Simulation summary

LaPdBi [F-43m] by DFT-HSE06 → bulk modulus 76 GPa
TmPO4 [I41/amd] by DFT-PBEsol (remark: the highest of several in any direction) → LO phonon at Γ 1169 cm⁻¹
Bi2MnTe4 [R-3m] by r2SCANh → lattice constant a 4.336 Å, lattice constant c 42.679 Å; vs experimental value: a = 4.324, c = 40.888 Å (295 K, X-ray powder diffraction)
A15 V3Si [Pm-3n] by LAK → bulk modulus 194 GPa; vs experimental value: bulk modulus = 176.37 GPa (298 K, adiabatic)
monoclinic BiTl2P2S7 [C2/c] by DFT-HSE06 → volume 27.8 Å³/atom; vs experimental value: volume = 25.30 Å³/atom (175 K, diffraction)
cubic BiPdEr [F-43m] by DFT-r2SCAN → elastic constant C33 142 GPa, elastic constant C44 45.6 GPa, elastic constant C66 45.6 GPa
orthorhombic Fe2MgO4 [Imma] by B3LYP (remark: the highest polar mode's) → TO phonon at Γ 669 cm⁻¹
hexagonal BiTeCl [P63mc] by r2SCAN, corrected for spin-orbit coupling → energy of formation -0.62 eV/atom; vs experimental value: formation enthalpy = -165.2 kJ/mol (298 K, from decomposition vapour pressure data)
hexagonal WB4 [P63/mmc] by r2SCAN, at 300 K with vibrations → volume 8.3 Å³/atom
monoclinic Li2SO4·H2O [P21] by rev-vdW-DF2 → lattice constant a 5.476 Å, lattice constant b 4.832 Å, lattice constant c 8.171 Å, cell angle β 107.06 degrees; vs experimental value: a = 5.448, b = 4.834, c = 8.141 Å (single crystal, 90 K, single-crystal X-ray diffraction, on the paper's own axes)
CdCl2-type NiI2 [R-3m], on the r2SCAN+U+rVV10 structure by DFT-HSE06 (remark: on the structure from r²SCAN+U+rVV10, of the electrons alone, at long wavelengths) → refractive index 2.35, birefringence 0.323
YBCO (Ba2YCu3O7) by PBE+D3 → longitudinal speed of sound 5.58 km/s, transverse speed of sound 3.03 km/s, Debye temperature 422 K; vs experimental value: longitudinal speed of sound = 4.2 km/s (ceramic, 300 K), transverse speed of sound = 2.6 km/s (ceramic, 300 K), Debye temperature = 383 K
A15 AuTi3 by DFT-PBE → lattice constant a 5.109 Å; vs experimental value: a = 5.1 Å (cP8)
Sr2Bi2O5 [Pnma] by MS2 → energy of formation -1.99 eV/atom
hexagonal TaB2 by B3LYP → lattice constant a 3.099 Å, lattice constant c 3.348 Å; vs experimental value: a = 3.088 Å (AlB2 type, X-ray diffraction)
AlGdO3 perovskite [Pnma] by r2SCAN+D4 → volume 10.3 Å³/atom; vs experimental value: volume = 10.38 Å³/atom (295 K, diffraction)
hexagonal close-packed Os by PBE0 → bulk modulus 460 GPa; vs experimental value: bulk modulus = 426 GPa
tetragonal Be4B [P4/nmm] by r2SCAN+rVV10 → volume 7.8 Å³/atom; vs experimental value: volume = 8.00 Å³/atom (diffraction)
Bi12GeO20 [I23] by vdW-DF-cx → bulk modulus 64 GPa; vs experimental value: bulk modulus = 63.3 GPa
antifluorite Be2C by rev-vdW-DF2 → bulk modulus 204 GPa
CsCl-type AlRu by vdW-DF-cx → bulk modulus 218 GPa; vs experimental value: bulk modulus = 208 GPa (polycrystal, experimental column of Table 8)
NaSc(SeO3)2 [Pnma] by DFT-r2SCAN → volume 14.3 Å³/atom; vs experimental value: volume = 14.24 Å³/atom (298 K, diffraction)
rocksalt RbBr [Fm-3m] by r2SCAN+rVV10 → highest phonon at Γ with LO-TO splitting 130 cm⁻¹, LO phonon at Γ 130 cm⁻¹; vs experimental value: zone-centre LO phonon = 127 cm⁻¹ (infrared reflectivity oscillator fit)
tetragonal Rh2GdSi2 [I4/mmm] by r2SCAN+D4 → lattice constant a 4.036 Å, lattice constant c 9.982 Å; vs experimental value: a = 4.042, c = 9.986 Å (ThCr2Si2-type tetragonal, powder X-ray diffraction)
monoclinic EuKGeS4 [P21] by DFT-PBEsol → energy of formation -1.15 eV/atom
rocksalt SrSe [Fm-3m] by r2SCAN-L → TO phonon at Γ 136 cm⁻¹; vs experimental value: zone-centre TO phonon = 141 cm⁻¹
CrAs [Pnma] by PBE0 → spin moment of Cr 3.08 μB, spin moment of As 0.00 μB; vs experimental value: ordered moment = 1.7 μB (MnP type, for Cr)
C40 VSi2 [P6422] by optB86b-vdW → lattice constant a 4.557 Å, lattice constant c 6.356 Å; vs experimental value: a = 4.571 Å (hexagonal)
farringtonite Mg3P2O8 [P21/c] by vdW-DF3-opt2 → lattice constant a 5.104 Å, lattice constant b 8.242 Å, lattice constant c 8.868 Å, cell angle β 121.12 degrees; vs experimental value: a = 5.079 Å (298 K, powder XRD, on the paper's own axes)
Nowotny–Juza ZnLiP, on the r2SCAN structure by G₀W₀@r2SCAN → calculated band gap 2.08 eV; vs experimental value: band gap = 2.04 eV (direct)
monoclinic ZnLiPO4 [Cc] by DFT (LDA) (remark: of the electrons alone, at long wavelengths) → refractive index 1.66, birefringence 0.0128
double perovskite WMgBa2O6 [Fm-3m], on the r2SCAN structure by PBEsol-1/2 → calculated band gap 4.59 eV